DFT results

At the PET-MAD-S 1.6 (machine-learned potential) level, Hg$_4$S$_3$Se in P3m1 shows a lowest zone-center optical phonon frequency (negative if imaginary) of 18.24 cm⁻¹.
At the DFT-LDA level, Rb4Li2BiSb in Amm2 shows a formation energy per atom of -0.49 eV atom⁻¹.
In the lab, CuO (C2/c) shows a volume of 10.13 Å³/atom (diffraction). According to r2SCAN meta-GGA, CuO (copper oxide) in P3m1 (remark: doubtful: a missing or small moment may come from starting with too little spin, or none) has a mean atomic volume of 11.1 Å3/atom.
At the r2SCAN meta-GGA level, ScInAlN$_3$ (scandium indium aluminum nitride) in P3m1 (-2.25% strain applied along the [1$\bar{1}$00] axis) shows a lowest zone-center optical phonon frequency (negative if imaginary) of 133.2 cm⁻¹, a lattice thermal conductivity at 300 K, averaged over x, y and z of 9.471 W/mK, a 300 K lattice thermal conductivity (LTC) transverse to the c axis of 9.962 W/mK, a κ$_L$ along the c axis at 300 K of 8.490 W/mK and an average lattice thermal conductivity of the isotopically pure crystal at 300 K of 9.477 W/mK.
According to PBEsol+SOC, intermetallic Pd$_3$Rh in Pm$\bar{3}$m has a mean atomic volume of 14.2 Å3/atom.
According to DFT-LDA, Ge$_3$Sb$_2$S$_6$ in R3m has a mean atomic volume of 20.3 Å3/atom.
According to HSE06 hybrid DFT, ZnHg$_3$Te$_4$ (zinc mercury telluride) in R3m has a calculated minimum direct band gap of 0.286 eV.
According to TASK, Al$_2$TeSeAt$_2$ in P$\bar{1}$ (remark: doubtful) has a direction-averaged hole mass m$_h$ (harmonic mean) of 0.750 m₀.
According to PET-OMat-S (machine-learned potential), intermetallic W$_3$IrPt$_2$ in P4/mmm has a modulus of rigidity (Hill average) of 152.1 GPa, a Young's modulus (Voigt–Reuss–Hill average) of 388.8 GPa, a C11 of 575.9 GPa, a C12 of 96.73 GPa, a C13 of 200.6 GPa and a C33 of 479.4 GPa.
According to DFT (PBEsol), intermetallic VCr$_3$Ru$_4$ in Im$\bar{3}$m (remark: doubtful: the cell and its end members may not have kept one structure) has a mixing enthalpy with respect to Pm$\bar{3}$m VRu and Pm$\bar{3}$m CrRu of -14.82 meV atom⁻¹.
According to DFT (PBEsol), Ag4Si in Im-3m has a polycrystalline P-wave velocity of 4.132 km s⁻¹, a speed of sound (shear waves, polycrystal) of 2.110 km s⁻¹ and a Debye temperature from elastic constants of 262.4 K.
According to r2SCAN meta-GGA, intermetallic Mg$_3$Y$_3$Zn$_2$Al in P$\bar{6}$2m has a mean atomic volume of 23.1 Å3/atom.
At the r2SCAN meta-GGA level, Cs$_2$SiGeH$_6$ in Pm (in the Rb$_2$SiGeH$_6$ lattice) shows a mean nearest-neighbour distance of 1.846 Å and a mean bond length between the Cs site and its 9 nearest neighbours of 3.016 Å.
At the DD-r2SCANH level, Be$_2$ZnSe$_3$ (beryllium zinc selenide) in Cc shows a calculated energy gap of 4.07 eV.
According to DFT (PBEsol), CsAuZnTe$_2$ (cesium gold zinc telluride) in Cmme (remark: doubtful) has an effective mass of electrons of 0.26 m₀.
At the r2SCAN meta-GGA level, intermetallic Ag$_3$Au in P6$_3$/mmc shows a mass density of 12.43 g cm⁻³, a mean nearest-neighbour distance of 2.899 Å, a lattice parameter along the a axis of 5.803 Å, a lattice parameter c of 4.768 Å, an avg. distance from Au to its 12 NNs of 2.908 Å and an avg. distance from Ag to its 12 NNs of 2.908 Å.